compound; space group; system; method; remark; result; lab value
TlCu2VO5; P4mm; -; r2SCAN+U+rVV10; -; E_form -1.3 eV/atom; -
Al5V2Ge; P-4m2, No. 115; -; DFT (r2SCAN); -; net magnetization 0.0 Bohr magnetons per atom; -
ringwoodite (dimagnesium silicate); -; (100) surface plane; r2SCAN+rVV10; -; surface energy per unit area 1.9 J/m²; -
Al4Cu9Sr; I4/mcm, No. 140; -; DFT (r2SCAN); -; V/N 14 Å^3/atom; -
Be2ZnN2; P-3m1, No. 164; -; QSGW with the vertex; -; "bandgap Eg (QSGW + vertex) 5.50 eV; smallest direct gap in vertex-corrected quasiparticle self-consistent GW 5.65 eV"; -
Sn3Y; Amm2, No. 38; -; DFT (r2SCAN); -; E_form -0.4 eV/atom; Sn3Y (Pm-3m): formation enthalpy -209.2 kJ/mol (calorimetry)
Al2SeO6; P42/mnm, No. 136; fluorine interstitial; r2SCAN, against HSE06's band edges; -; "donor ionization energy 1.33 eV; acceptor level above the VBM 2.16 eV; trap depth of the deepest defect level, relative to the nearest band edge 1.33 eV"; -
LHO pyrochlore(110) surface; -; -; DFT (r2SCAN); -; "EA (semi-local DFT) 1.18 eV; semilocal IP 5.96 eV"; -
Zn3Se2S(100) surface; Cmc21, No. 36; -; r2SCAN+rVV10; -; ionization energy 6.2 eV; -
LiCa3YMg3SeS7; Cm; -; DFT (r2SCAN); -; "volumetric mass density 2.98 g cm⁻³; signed distance to the hull of all other phases (positive above) 34 meV per atom; E_coh 4.55 eV/atom"; -
LiIr3O6; Pnnm; (110) surface; DFT (r2SCAN); perhaps lowered by a distortion; surface energy per unit area 1.4 J/m²; -
Ru2Ta; I4/mmm, No. 139; -; DFT (r2SCAN); -; K0 260 GPa; -
InAs3O9; P-6c2, No. 188; -; DFT (r2SCAN); -; net magnetization 0.0 Bohr magnetons per atom; -
SrIr2S4; P21/m; -; r2SCANh; -; calculated bandgap 2.0 eV; -
CoNi3La8O16; Pmma, No. 51; -; r2SCAN+U; -; E_form -3.0 eV/atom; -
NiAlO2; C2/m; (10-1) surface; DFT (r2SCAN); -; r2SCAN energy change on adsorption of H2O without dissociation -0.79 eV; -